Within DFT-r2SCAN, KHgCl3 in Pm-3m is found to have a volume of 29.4 Å³/atom.
When WB (I41/amd) is measured, the volume is 10.27 Å³/atom (diffraction). alpha-WB in I41/amd, No. 141 was studied in DFT-PBE, where its volume equals 10.5 Å³/atom.
Within DFT-PBE, PdNi3 in P4/mmm, No. 123 (uniaxial strain ε = -1.2% along [110]) is found to have a volume of 12.1 Å³/atom.
Within LAK, TiAl3N4 in P-43m is found to have a volume of 11.1 Å³/atom.
Within PBE+D3(BJ), ReWS2Se2 in P3m1, No. 156 (1.5 GPa) is found to have a volume of 17.8 Å³/atom.
Experiment gives GeS (Pnma) at ambient pressure a volume of 20.48 Å³/atom (diffraction). cubic GeS in Fm-3m, No. 225 (7.5 GPa) was studied in DFT-r2SCAN, where its volume equals 17.8 Å³/atom.
In experiments on NiTi2 (Fd-3m), the volume is 15.11 Å³/atom (diffraction). Within PET-OMat-S (machine-learned potential), NiTi2 in Fm-3m is found to have a volume of 16.6 Å³/atom.
Within PBE+D4, B1 MgSe ((111) in-plane biaxial strain of +2.4%) is found to have a volume of 21.4 Å³/atom.
HfTiSiGeO8 in Imm2 was studied in SevenNet-0 (machine-learned potential), where its volume equals 10.3 Å³/atom.
Pb4P2S5Te2 in R-3m, No. 166 was studied in rev-vdW-DF2, where its volume equals 25.2 Å³/atom.
Within DFT-PBE, AuAg3 in P63/mmc, No. 194 is found to have a volume of 17.7 Å³/atom.
Within rev-vdW-DF2, Bi2CoAlO6 in Pmm2, No. 25 (remark: not the ground state) is found to have a volume of 12.7 Å³/atom.